DFT results

Calculations on a (010) slab of In3GaP4 in Cm, #8 (8.2-Å-thick slab) with GGA-PBEsol yield an electron affinity of 4.0 eV. Calculations on a 2D sheet of MgCd2Cl6 in P-31m, #162 (1 monolayer) with revPBE+D3(BJ) yield an electron affinity of 3.5 eV. Calculations on a (100) slab of hafnium titanate in Pmn2_1, #31 (5.8-Å-thick slab) with GGA-PBEsol yield an electron affinity of 3.5 eV. With GGA-PBEsol, we obtain for a (11-20)-oriented slab of CdZnS2 (about 8 Å thick, orientation given in the ordered crystal's axes, with selenium in place of the outermost sulfur) an electron affinity of 3.9 eV. With HSE06@PBE, we obtain for a 2D sheet of alpha-tin selenide (1 monolayer) an electron affinity of 3.1 eV. Measurements on SnSe (orthorhombic (GeS-type, Pnma)) find an electron affinity of 4.03 eV ((100) face, photoemission plus optical absorption). Calculations on a (11-20) slab of GaAlN2 in P3m1, #156 (7.9-Å-thick slab) with GGA-PBE yield an electron affinity of 3.6 eV. Calculations on a (10-10) slab of wurtzite cadmium oxide (6.2-Å-thick slab) with GGA-PBE yield an electron affinity of 5.1 eV. With revPBE+D3(BJ), we obtain for a sheet of SbGaSe2Te in R3m (1 layer) (remark: doubtful) an electron affinity of 4.2 eV. Calculations on a (11-20) slab of ferroelectric lithium niobate (5.2-Å-thick slab) with GGA-PBE yield an electron affinity of 3.4 eV. As measured, LiNbO3 (R3c) has an electron affinity of 1.5 eV. With LDA, we obtain for a 2D sheet of Sb3GaS4Te2 (remark: doubtful) an electron affinity of 4.7 eV. Calculations on the (100) surface of GaAlWO6 in P-421m (9.2 Å film) with LDA yield an electron affinity of 6.6 eV. With HSE06@PBE, we obtain for the (100) surface of CdSnO3 in C2/m (5.8 Å film) an electron affinity of 6.0 eV. Calculations on a (100) slab of CaLaAlO4 in I4mm, #107 (5.6-Å-thick slab) with HSE06@PBE yield an electron affinity of 1.6 eV. With r2SCAN+rVV10, we obtain for a (11-20) slab of NaNCO in R3m, #160 (6.9-Å-thick slab) an electron affinity of 1.4 eV. With LDA, we obtain for a (010) slab of Al3AsSb2 in Imm2, #44 (12.7-Å-thick slab) an electron affinity of 4.5 eV. With PBE+D3(BJ), we obtain for the (11-20) surface of GaAlNAs in P3m1 (3.6 Å film) an electron affinity of 3.3 eV.